Compound  Symmetry  Case  measured  Theory  Result
greenockite (CdS)  -  -  a = 4.14, c = 6.71 Å (hexagonal)  DFT (LDA)  lattice constant a 4.088 Å; lattice constant c 6.662 Å
C3Ge2Si4Sn  #160  arsenic atom occupying a germanium lattice site (site 1 of 2), 1 of 8 replaced  -  DFT-PBE  lattice constant a 3.503 Å; lattice constant c 44.34 Å; mean distance from the doped site to its 4 nearest neighbours 2.344 Å; change in volume per atom -0.252 %
wurtzite GaAs  P63mc  -  a = 3.989, c = 6.564 Å (powder)  DFT-PBEsol  lattice constant a 4.011 Å; lattice constant c 6.609 Å
Ge2Hf3  #127  -  a = 7.06, c = 3.72 Å (U3Si2 type)  DFT-PBEsol  lattice constant a 7.076 Å; lattice constant c 3.650 Å
ordered WS1.5Se0.5  #160  antimony atom occupying a sulfur lattice site (site 1 of 3), 1 of 12 replaced  -  PBE+D3(BJ)  lattice constant a 3.213 Å; lattice constant c 36.82 Å; mean distance from the doped site to its 3 nearest neighbours 2.740 Å; change in volume per atom 1.719 %
ordered Mg0.5Zn0.5O  #123  -  -  DFT-PBEsol  lattice constant a 3.002 Å; lattice constant c 4.236 Å
FLi  -  -  a = 4.02 Å, density 2.6 g/cm³ (rock-salt)  DFT-PBE  lattice constant a 4.068 Å; density 2.559 g/cm³; mean distance to the nearest neighbour 2.034 Å; mean distance from Li to its 6 nearest neighbours 2.034 Å
CoMn2Ni  #123  -  -  DFT-PBEsol  lattice constant a 2.856 Å; lattice constant c 5.652 Å; density 8.195 g/cm³; mean distance to the nearest neighbour 2.458 Å; shortest distance between two atoms 2.451 Å
Cs3I4La3Si2  #9  -  -  DFT-PBE  lattice constant a 10.24 Å; lattice constant b 14.53 Å; lattice constant c 15.59 Å
tausonite (O3SrTi)  -  niobium atom occupying a titanium lattice site, 1 of 8 replaced  -  DFT-PBE  lattice constant a 3.957 Å; mean distance from the doped site to its 6 nearest neighbours 1.983 Å; change in volume per atom 1.250 %
CoPtSi4  R-3m  Fe substituting for Co, 1 in 4  -  DFT-PBE  lattice constant a 3.903 Å; lattice constant c 19.79 Å; mean distance from the doped site to its 8 nearest neighbours 2.329 Å; change in volume per atom 0.087 %
MoNbSe8W2  #156  nitrogen atom occupying a selenium lattice site (site 4 of 8), 1 of 24 replaced  -  PBE+D3(BJ)  lattice constant a 3.302 Å; lattice constant c 25.38 Å; mean distance from the doped site to its 3 nearest neighbours 2.012 Å; change in volume per atom -0.873 %
ordered Sc0.5In0.5N  #166  iron atom occupying an indium lattice site, 1 of 8 replaced  -  DFT-PBE  lattice constant a 3.254 Å; lattice constant c 31.62 Å; mean distance from the doped site to its 6 nearest neighbours 2.271 Å; change in volume per atom -1.346 %
MoNbS2Se2  #187  -  -  PBE+D3(BJ)  lattice constant a 3.290 Å; lattice constant c 12.21 Å
ReTe2  #205  bismuth atom occupying a tellurium lattice site, dopant: Bi, 12.5%  -  DFT-PBEsol  lattice constant a 6.505 Å; mean distance from the doped site to its 4 nearest neighbours 2.916 Å; change in volume per atom 1.088 %
HMn2N  #166  -  -  DFT-PBE  lattice constant a 2.776 Å; lattice constant c 13.69 Å
WMoS2Te2  -  sheet  -  DFT (r2SCAN)  lattice constant a 3.366 Å; lattice constant b 5.833 Å; mean distance to the nearest neighbour 2.518 Å; height between the outermost atoms 3.361 Å; mean distance from S to its 3 nearest neighbours 2.435 Å
ordered CuIn0.5Ga0.5O2  #164  -  -  DFT-PBE  lattice constant a 3.189 Å; lattice constant c 11.68 Å
CoLaSi  -  (100)-oriented film, thickness ≈ 8 Å, indices referred to the ordered cell  -  DFT-PBE  lattice constant a 4.045 Å; lattice constant b 7.365 Å; mean distance to the nearest neighbour 2.464 Å; height between the outermost atoms 6.382 Å
FeB-type SiTi  -  -  a = 6.55, b = 3.64, c = 4.99 Å (published cell of synthetic SiTi, on the paper's own axes), density 4.24 g/cm³ (orthorhombic)  DFT-PBEsol  lattice constant a 6.455 Å; lattice constant b 3.621 Å; lattice constant c 4.964 Å; density 4.348 g/cm³; mean distance to the nearest neighbour 2.468 Å; shortest distance between two atoms 2.391 Å
AuCl4K  #14  -  a = 8.619, b = 6.35, c = 12.169 Å (178 K, X-ray diffraction, on the paper's own axes)  DFT-PBE  lattice constant a 9.146 Å; lattice constant b 6.587 Å; lattice constant c 12.49 Å
LiNiP  -  (100)-oriented film, thickness ≈ 8 Å, indices referred to the ordered cell  -  DFT-PBE  lattice constant a 3.725 Å; lattice constant b 5.834 Å; mean distance to the nearest neighbour 2.319 Å; height between the outermost atoms 5.875 Å
Si2TaTi  #65  -  -  DFT-PBE  lattice constant a 3.574 Å; lattice constant b 4.574 Å; lattice constant c 7.540 Å; density 7.679 g/cm³; mean distance to the nearest neighbour 2.581 Å; shortest distance between two atoms 2.564 Å
TiIrSi2  -  (010) film, about 9 Å thick (on the ordered crystal's own axes)  -  DFT-PBEsol  lattice constant a 3.824 Å; lattice constant b 6.282 Å; mean distance to the nearest neighbour 2.385 Å; height between the outermost atoms 8.739 Å